formula, symmetry, system, theory, cell volume per atom [A^3/atom], expt.
Cd2Mg2SeTe3, P3m1, -, B1WC, 31.7, -
TaMnCu6, P4/mmm, -, DFT (PBEsol), 12.6, -
CS2, Cmce, -, r2SCAN+D3(BJ), 25.7, -
SnZnS2, P3m1, -, r2SCAN+D3(BJ), 23.5, -
IrAl2, Fm-3m, +1% uniaxial strain along [111], SCAN, 16.5, -
CsCdSb, P6_3mc, -, TPSS, 46.1, -
IrMn, P4/mmm, -, DFT (PBEsol), 12.6, volume = 13.53 Å³/atom (diffraction)
Co4PtFe, Pmm2, -, EAM (force field), 11.7, -
Ni6CuAgGa4, I4/mmm, -, r2SCAN meta-GGA, 12.1, -
Pd3In7, Im-3m, -1.2% strain applied along the [001] axis, DFT (PBEsol), 20.9, -
AuCuIn2Sn4, P3m1, -, BEEF-vdW, 26.7, -
C12H20CoN2O12, C2/m, at p = 2 GPa, rVV10, 8.5, "C12H20CoN2O12 (C2/m) at ambient pressure: volume = 9.18 Å³/atom (293 K, diffraction)"
LaPtGe2, Cmcm, +3.6% strain applied along the [010] axis, DFT (PBEsol), 20.8, -
Cu3BiTe4, P-43m, -, r2SCAN meta-GGA, 28.7, -
Mo2Co3Al, P4/mmm, -, DFT (PBEsol), 12.1, -
CoZn8, P-62m, -, DFT (PBEsol), 13.5, -
SnC2N2Se2, P-1, -, rev-vdW-DF2, 21.2, -
Ti4CrN4, I4/m, +1.2% biaxial strain in the (001) plane, CHGNet 0.3.0 (machine-learned potential), 10.5, -
Mo3PtB4, Pmmm, -, PET-OMat-S (machine-learned potential), 10.5, -
Nb8Sn3AuC4, Imm2, at p = 3 GPa, HSE06 hybrid DFT, 15.2, -
Li8Ge, I4/mmm, -, r2SCAN meta-GGA, 18.1, -
Cu2TiO4, Fd-3m, -, MACE-MPA-0 (machine-learned potential), 10.7, -
InSnP, I4mm, -, r2SCAN meta-GGA, 23.5, -
PbHg3S2Se2, Pmm2, Aem2 ordered phase, HSE06 hybrid DFT, 30.0, -